We ran PET-MAD-S 1.6 (machine-learned potential) on NbWO4 (I-4m2, tetragonal) and found that its elastic constant C44 is 25.90 GPa, its Poisson's ratio (Hill average) is 0.313, its longitudinal speed of sound in a polycrystal is 6.124 km/s, its transverse speed of sound in a polycrystal is 3.195 km/s and its elastic Debye temperature is 473.6 K.
When SiGe3O8 (Immm, orthorhombic) (at 1.5 gigapascals) is calculated with PBEsol, the lattice constant a is 5.669 Å, the lattice constant b is 6.151 Å, the lattice constant c is 6.172 Å, the density is 5.771 g/cm³, the mean distance to the nearest neighbour is 1.828 Å and the shortest distance from O to its first shell of neighbours is 1.786 Å.
When MoW3S8 (R3m) is calculated with HSE06, the computed band gap is 1.45 eV. Measurements on Mo0.25W0.75S2 (R3m) find an optical gap of 1.9 eV (nanostructure, 1 layer, 295 K, reflectance contrast).
We ran PBEsol on LiAu7O4 (C2/m, monoclinic) and found that its hole mass (harmonic mean over directions) is 0.243 m_e.
When TaNb2C3 (Immm, orthorhombic) ((100) plane strained biaxially by -3.6%) is calculated with PW91, the density of states within about 0.2 eV of the Fermi level is 0.333 states/eV per atom.
When NiFe (R-3m, rhombohedral) ([11-20] axis strained uniaxially by -2%) is calculated with PBE, the density of states within about 0.2 eV of the Fermi level is 0.918 states/eV per atom, the mean Fermi velocity is 3.430 10⁵ m/s, the spin polarisation near the Fermi level is -40.71 % and the largest spin moment on one atom is 2.376 μB. In experiments on unstrained NiFe (alloy, Fm-3m), the ordered moment is 2.6 μB (for Fe, neutron diffuse scattering).
We ran r2SCAN on Cr2In (I4/mmm, tetragonal) and found that its density of states within about 0.2 eV of the Fermi level is 0.783 states/eV per atom and its mean Fermi velocity is 3.379 10⁵ m/s.
When MoCrSb4 (P2, monoclinic) ((010) plane strained biaxially by -3%) is calculated with PBE, the lattice constant a is 5.966 Å, the lattice constant b is 3.381 Å, the lattice constant c is 6.797 Å, the density is 7.692 g/cm³, the mean distance to the nearest neighbour is 2.673 Å and the shortest distance from Cr to its first shell of neighbours is 2.664 Å.
When Ag2FeF5 (I41/amd, tetragonal) is calculated with PBE+U, the largest spin moment on one atom is 4.310 μB.
We ran GFN1-xTB (tight binding) on In4P3N (P-43m, cubic) and found that its volume is 24.2 Å³ per atom.
When W2MoO9 (Cmmm, orthorhombic) ((001) plane strained biaxially by +0.75%) is calculated with PET-OMAD-S (machine-learned potential), the volume is 15.2 Å³ per atom.
When CaCl2 (R-3m) is calculated with rev-vdW-DF2, the elastic constant C33 is 17.80 GPa, the elastic constant C44 is 8.21 GPa and the Poisson's ratio (Hill average) is 0.269.
We ran HSE06 on SrCaTi2O6 (Cmmm, orthorhombic) and found that its computed band gap is 3.36 eV.
When AlIn2Ga3N6 (Cm, monoclinic) is calculated with WC, the computed smallest direct gap is 0.964 eV.
When In2AsP (P-4m2, tetragonal) is calculated with PBE, the density is 4.973 g/cm³, the mean distance to the nearest neighbour is 2.615 Å, the lattice constant a is 4.294 Å, the lattice constant c is 6.076 Å and the mean distance from the In site to its 4 nearest neighbours is 2.630 Å.
We ran PBEsol+D3 on t-tellurium ((10-10) plane strained biaxially by +1.5%) (remark: without LO-TO splitting) and found that its highest zone-center phonon frequency is 122 cm⁻¹. Measurements on unstrained Te (trigonal, P3121) find a highest zone-centre phonon of 140 cm⁻¹ (300 K, Raman scattering).
We ran PBEsol on GaAlNSb (P3m1, trigonal) and found that its density is 5.386 g/cm³, its mean distance to the nearest neighbour is 2.108 Å, its lattice constant a is 3.135 Å, its lattice constant c is 8.421 Å and its mean distance from the Sb site to its 4 nearest neighbours is 3.028 Å.
We ran r2SCAN+rVV10 on ZrWSi2 (Pmmm, orthorhombic) (at 3 gigapascals) and found that its density of states within about 0.2 eV of the Fermi level is 0.514 states/eV per atom and its mean Fermi velocity is 5.756 10⁵ m/s.
We ran r2SCAN on low quartz (silica) (remark: doubtful) and found that its hole mass (harmonic mean over directions) is 3.485 m_e.
We ran LDA on molybdenum phosphide (P63/mmc, hexagonal) (initial space group P63/mmc) and found that its density of states within about 0.4 eV of the Fermi level is 0.421 states/eV per atom.
When SnGe2Si5 (P3m1, trigonal) (biaxially strained by +1.6% in the (0001) plane, cell otherwise fixed) is calculated with r2SCAN, the density of states within about 0.2 eV of the Fermi level is 0.079 states/eV per atom, the energy relative to the unstrained cell is 6.631 meV/atom and the mean in-plane stress, positive in tension is 2.982 GPa.
When boron antimonide (P63/mmc, hexagonal) is calculated with LDA, the volume is 22.5 Å³ per atom.
We ran PBEsol on FeCoNi2 (Pmmm, orthorhombic) ((001) plane strained biaxially by -2%) and found that its longest distance from Ni to its first shell of neighbours is 2.517 Å and its strain normal to the (001) plane is 1.303 %.
We ran r2SCAN+SOC on GeTiO3 (P4mm, tetragonal) and found that its volume is 12.6 Å³ per atom.